Calculated properties

BaEu3Zn2 in P4mm | hybrid DFT (HSE06) | average volume per atom: 37.6 Å^3/atom
LaSnC in P4/nmm | MS2 | average volume per atom: 23.3 Å^3/atom
Ba2NbSnO6 in Fm-3m | hybrid DFT (HSE06) (remark: doubtful: it includes the strain energy of another functional's geometry) | mixing energy relative to BaNbO3 and BaSnO3 in the Pm-3m structure: 75.96 meV/atom
SrAl4O7 in C2/c, +1% uniaxial strain parallel to [010] | DFT (PBEsol) | static dielectric constant: 8.5
IrCuAl2 in Cmme | DFT (PBEsol) | average DOS within approximately ±0.2 eV of the Fermi level: 0.082 states/eV per atom
NiAs-type MgTe in P63/mmc | r²SCAN+D3(BJ)-ATM (remark: without LO-TO splitting) | highest-frequency Γ mode without LO–TO splitting: 313 cm-1
ScPdCuGe2 in I-4m2 | LAK | calculated electronic band gap: 0.00 eV
In2Al4P3As3 in P3m1 | hybrid DFT (HSE06) | average volume per atom: 23.3 Å^3/atom
Rb2PtSe2 in Immm, biaxially strained by +2.4% in the (100) plane | B3LYP | calculated electronic band gap: 2.30 eV
InGaS2Se in Cm, +2.25% biaxial strain in the (001) plane | DFT (PBEsol) (remark: without LO-TO splitting) | highest-frequency Γ mode without LO–TO splitting: 316 cm-1
Cu2GeSe3 in P31m | PET-OMat-S (machine-learned potential) | lowest optical-branch frequency at the BZ center (negative for an imaginary mode): 42.34 cm-1
YSeI in Pmmn, ε_biax = -3% in the (001) plane, all other strains zero | MACE-MPA-0+D3(BJ) (machine-learned potential) | lowest optical-branch frequency at the BZ center (negative for an imaginary mode): 39.68 cm-1
HfN in P63/mmc | PET-OMAD-S (machine-learned potential) | elastic stiffness c44: 139.2 GPa | Voigt-Reuss-Hill Poisson ratio ν_VRH: 0.245 | longitudinal wave velocity of the polycrystalline aggregate: 5.663 km s⁻¹ | vt (polycrystal): 3.291 km s⁻¹ | θD^el: 483.9 K; vs experiment: HfN (Fm-3m): Poisson's ratio 0.28 (sound velocity); HfN (NaCl type, Fm-3m): Debye temperature 291 K (298 K, diffraction, X-ray Debye-Waller factors)
LaTiAu2Zn in I-4m2 | SevenNet-l3i5 (machine-learned potential) | bulk modulus B: 83 GPa
Cd3HgSe2STe in Cm | DFT (PBEsol) (remark: without LO-TO splitting) | highest-frequency Γ mode without LO–TO splitting: 252 cm-1
LaPd4Zn in Cmmm, -1.5% biaxial strain in the (100) plane | TM | average DOS within approximately ±0.2 eV of the Fermi level: 0.379 states/eV per atom | energy relative to the unstrained structure: 6.873 meV/atom | average in-plane stress (σxx + σyy)/2 (tensile > 0): -3.646 GPa
Al3AsSb2 in I-4m2, +3% uniaxial strain parallel to [001] | WC | calculated electronic band gap: 0.77 eV
CaMgBiBr in R-3m, on the lattice of CaMgBiI | r²SCAN+D3(BJ) (remark: without LO-TO splitting) | highest-frequency Γ mode without LO–TO splitting: 247 cm-1
MnSn4 in Im-3m | hybrid DFT (HSE06) | bulk modulus B: 50 GPa
TaNi2Ag in P4/mmm | DFT (PBEsol) | bulk modulus B: 168 GPa
RbIrS2 in P-3m1 | PET-MAD-S 1.6 (machine-learned potential) | bulk modulus B: 70 GPa
Zr3Cu2NiGa3 in P-62m | hybrid DFT (HSE06) | average DOS within approximately ±0.2 eV of the Fermi level: 0.336 states/eV per atom
TaCu2 in Immm | hybrid DFT (HSE06) | average volume per atom: 13.9 Å^3/atom
AgCd2InS4 in I-42m, -3% biaxial strain in the (001) plane | DFT (r2SCAN) (remark: doubtful) | static dielectric constant: 9.3